ZrNbTc2 in Fm-3m
functional: r2SCAN
bulk modulus K: 216 GPa

niobium tin carbide MAX phase
functional: r2SCAN
bulk modulus K: 171 GPa
measured: bulk modulus 180 GPa (211 MAX phase, hexagonal, powder, 300 K, high-pressure synchrotron XRD in DAC)